First-principles data

At the r²SCAN+D3(BJ) level, the (110) face of tetragonal TaNbC2 [P4/mmm, tetragonal] (4.5 Å thin film) shows a WF of 3.25 eV.

According to PBE, the (010) face of orthorhombic Ta2AsP [Imm2, orthorhombic] (6.8 Å thin film) has a surface energy γ of 2.42 J/m^2.

According to PET-OMAD-S (machine-learned potential), zinc-blende GaSb [F-43m] has a G_Hill of 26.04 GPa, a VRH-averaged elastic modulus E of 66.15 GPa, a C11 of 70.71 GPa, a C12 of 36.60 GPa and a C44 of 34.59 GPa. When it is measured, the shear modulus is 34 GPa (polycrystal, 298 K), the Young's modulus is 88 GPa (zincblende, isotropic polycrystal average), the C11 is 88.39 GPa (298 K, ultrasonic wave velocities), the C12 is 40.4 GPa (cubic, 298 K) and the C44 is 43.2 GPa (300 K).

According to PBE, cubic CrW3 [Fm-3m, cubic] has a DOS near EF (about ±0.4 eV) of 0.573 states/eV per atom, a G_Hill of 136.4 GPa, a VRH-averaged elastic modulus E of 353.3 GPa, a highest Gamma-point phonon wavenumber of the calculated cell of 246.8 cm^-1, an isotropically averaged Drude plasma energy of 5.579 eV and a directionally averaged resistivity–mean free path product of 9.109 10⁻¹⁶ Ω m².

According to PBEsol, the (100) face of tetragonal LaCoSi [P4/nmm, tetragonal] (8.0 Å thin film) has a mean nearest-neighbour (NN) spacing of 2.437 Å, a film thickness t from the outermost nuclear positions of 6.333 Å and a minimum interatomic distance of 2.249 Å.

At the LDA level, tetragonal Ba6HfTiO10 [I-42m, tetragonal] (remark: doubtful: it includes the strain energy of another functional's geometry) shows a formation energy from the elements of -3.13 eV atom⁻¹.

At the AM05 level, carbon at the nitrogen position (next to 3 Si) in rhombohedral Ge3Si3N8 [R3, rhombohedral] (1 of 16 replaced) shows a cell spin magnetic moment of 1 Bohr magnetons and a maximum spin magnetic moment on a single atom of 0.365 Bohr magnetons.

At the PBE level, orthorhombic HfWO5 [Pmma, orthorhombic] shows a volume of 12.7 Å³/atom.

According to PBEsol, the (001) surface of RuNiGe2 [P21] (4.7 Å film) has a surface energy γ of 1.26 J/m^2.

At the PET-OMat-S (machine-learned potential) level, tetragonal cobalt disilicide [P4/mmm, tetragonal] shows a formation energy from the elements of -0.34 eV atom⁻¹. Experiment gives CoSi2 (Fm-3m) a formation enthalpy of -24.6 kcal/mol (298 K).

According to PBE, trigonal YIn2N3 [P-3m1, trigonal] has a volume of 13.6 Å³/atom.

At the PBEsol level, SnGe2SeTe2 [P3m1] shows a theoretical energy gap of 0.32 eV.

At the PBE+D3(BJ) level, rhombohedral indium monotelluride [R3m, rhombohedral] shows a formation energy from the elements of -0.27 eV atom⁻¹. Experimentally, InTe (I4/mcm) has a formation enthalpy of -71.2 kJ/mol (298.15 K, direct synthesis in a calorimetric bomb).

At the HSE06@PBE level, the (110) face of rock-salt sodium chloride [Fm-3m, cubic] (4.0 Å thin film) shows a theoretical smallest direct gap of 5.768 eV. As measured, bulk NaCl (Fm-3m) has an optical gap of 7.9 eV (lowest absorption peak).

At the AM05 level, a neutral zinc vacancy in cubic Sc2ZnAl [Fm-3m, cubic] (pure-element reservoirs, 32-atom supercell) (remark: doubtful: it includes the strain energy of another functional's geometry) shows a ΔEf of 1.84 eV.

According to PBEsol, orthorhombic HfZrSi2 [Pmn2_1, orthorhombic] has a formation energy from the elements of -0.96 eV atom⁻¹.

At the LDA level, rhombohedral CeLaTeI2 [R3m, rhombohedral] shows a DOS near EF (about ±0.2 eV) of 1.974 states/eV per atom, a spin polarization near EF of 72.62 % and a maximum spin magnetic moment on a single atom of 0.999 Bohr magnetons.

According to LDA, the (311) face of cubic PdAl2 [Fm-3m, cubic] (7.1 Å thin film) has a WF of 4.63 eV.

According to r2SCAN, trigonal Nb2O3Se [P3m1, trigonal] has a DOS near EF (about ±0.4 eV) of 0.677 states/eV per atom.

According to PBE+D3(BJ), tetragonal yttrium oxyiodide [P4/nmm, tetragonal] has a volume of 23.2 Å³/atom.

According to PBE, the (10-10) face of rhombohedral MgZnO2 [R-3m, rhombohedral] (3.5 Å thin film) has a valence band maximum below the vacuum level of 5.49 eV.

According to PBEsol, a sheet of Bi2Sb2SeTe5 has a valence band maximum below the vacuum level of 5.18 eV.

At the PBEsol level, tetragonal cesium germanium iodide [P4/mbm, tetragonal] (remark: doubtful: it includes the strain energy of another functional's geometry) shows a formation energy from the elements of -1.00 eV atom⁻¹.

At the PBEsol level, orthorhombic HfTi2Ni3Sn3 [Imm2, orthorhombic] shows a theoretical energy gap of 0.42 eV.